Calculated properties

1. Mo2SSe3, sheet, -1.5% uniaxial strain along a shortest lattice vector: vdW-DF-cx (remark: doubtful) E_vac − E_CBM 3.78 eV
2. cubic ordered Nb₃In₀.₅Ga₀.₅ (Pm3̄), using the Nb₆InSn cell parameters: DFT (PBE) calculated band gap 0.00 eV
3. half-Heusler MgNiBi (F-43m), at 3 GPa: CHGNet 0.3.0 (machine-learned potential) wavenumber of the lowest-lying optical phonon at the Brillouin zone centre (negative if imaginary) 95.34 cm⁻¹
4. β-H₂CoO₂, ε_biax = +1.6% in the (0001) plane: hybrid DFT (HSE06) calculated band gap 0.00 eV
5. monoclinic ordered MoSe₀.₂₅S₁.₇₅ (Cm): DFT (r2SCAN) (remark: doubtful) electron effective mass 0.57 m_0
6. monoclinic CoPd₂PtSi₄ (Pm): DFT-LDA mean atomic volume 13.6 Å³ per atom
7. tetragonal Zn₂SrGe₂ (I4/mmm), -2% [100] uniaxial strain: SevenNet-l3i5 (machine-learned potential) mean atomic volume 20.9 Å³ per atom
8. trigonal Al₃NP₂ (P3m1), ε_biax = +1.5% in the (0001) plane: DFT (r2SCAN) (remark: without LO-TO splitting) highest phonon wavenumber at q = 0 (without LO–TO splitting) 691 cm⁻¹
9. AlB2P3 (P3m1): rVV10 D_calc 2.532 g/cm3, average nearest-neighbour interatomic distance 2.093 Å, length of lattice vector a 3.243 Å, c-axis length 20.38 Å, average distance from the P site to its first coordination shell 2.158 Å
10. tetragonal PdCo₄Fe₅ (P4/mmm), ε_biax = -2% in the (001) plane: vdW-DF-C09 maximum site-projected spin moment 2.892 μ_B
11. orthorhombic Ni₃Pd₂RuFe₂ (Pmm2), ε_biax = +1.5% in the (010) plane: LAK calculated band gap 0.00 eV
12. MgZr2O5 (Cmcm): DFT (PBE) (remark: doubtful) harmonic average of the effective mass of holes over crystal directions 1.206 m_0
13. monoclinic Nb₈CN₇ (C2/m), +1% [100] uniaxial strain: DFT (r2SCAN) calculated band gap 0.00 eV
14. orthorhombic WGe₂SiO₈ (Immm), ε_biax = -2.4% in the (001) plane: DFT-LDA calculated band gap 0.00 eV
15. trigonal Ge₂SbGaTe₅ (P3m1): DFT (PBE) calculated band gap 0.00 eV
16. monoclinic Ni₃Co₃P₂As₄ (Cm), +1.6% biaxial (010) strain at constant perpendicular cell length: DFT (r2SCAN) DOS within ~0.4 eV of E_F 0.443 states/eV per atom
17. orthorhombic Ga₂B₂N₃As (Pmm2), at 4 GPa: rVV10 mean atomic volume 13.3 Å³ per atom
18. Gd3PtGe2 (Pnma): PBE+U length of lattice vector a 11.78 Å, unit-cell parameter b 4.304 Å, c-axis length 11.56 Å
19. monoclinic Ta₂PtP₃F₃ (Cm): PBE+D3(BJ) (remark: doubtful) harmonic average of the effective mass of holes over crystal directions 0.718 m_0
20. cubic SnZrSrBaO₆ (F4̄3m): DFT-LDA mean atomic volume 13.6 Å³ per atom
21. rhombohedral LiAsF₆ (R3̄), using the LiPF₆ cell parameters: HSE06@PBE calculated E_g (direct) 8.013 eV
22. trigonal ordered Mg₀.₅Zn₀.₅O (P3m1): PBE0@PBE calculated band gap 4.21 eV; vs measured: Mg0.5Zn0.5O (alloy, P63mc): band gap 4.5 eV (film)
23. andalusite (Al₂SiO₅): rigid-ion Morse (force field) mean atomic volume 10.5 Å³ per atom; vs measured: volume 10.70 Å³/atom (298 K, diffraction)
24. SnVS₂Se₂, isolated sheet: DFT (PBEsol) (remark: doubtful) work function Φ 5.37 eV
25. Zn2SSe (R-3m): DFT (PBEsol) DOS within ~0.2 eV of E_F 0.180 states/eV per atom, average band velocity magnitude at E_F 3.747 10⁵ m/s
26. In5PAs4 (R3m): PET-MAD-S 1.6 (machine-learned potential) Voigt–Reuss–Hill shear modulus 24.64 GPa, Young's modulus (Voigt–Reuss–Hill average) 64.65 GPa, Poisson's ratio (Hill) 0.312, empirically estimated Vickers hardness 3.720 GPa, speed of sound (longitudinal, polycrystalline) 4.088 km s⁻¹, aggregate shear-wave velocity V_S 2.137 km s⁻¹
27. monoclinic VTiO₄ (P2₁/m): MACE-MPA-0+D3(BJ) (machine-learned potential) wavenumber of the lowest-lying optical phonon at the Brillouin zone centre (negative if imaginary) 21.10 cm⁻¹
28. trigonal SrLi₂SiO₄ (P3₁21), at 5 GPa: HSE06@PBE calculated E_g (direct) 6.949 eV
29. rhombohedral ZnCdLi₂P₂ (R3m), -1.5% [11̄00] uniaxial strain: DFT (PBE) electron effective mass 0.10 m_0
30. WSe₂, isolated sheet, using the WS₂ cell parameters: revPBE (remark: without LO-TO splitting) highest phonon wavenumber at q = 0 (without LO–TO splitting) 307 cm⁻¹
31. trigonal Al₂Ta₃Ti₃C₄ (P3m1): DFT (r2SCAN) DOS within ~0.4 eV of E_F 0.331 states/eV per atom
32. trigonal Ga₂In₂Se₃Te (P3m1): PBE+D3(BJ) (remark: doubtful) C44 9.47 GPa, Poisson's ratio (Hill) 0.296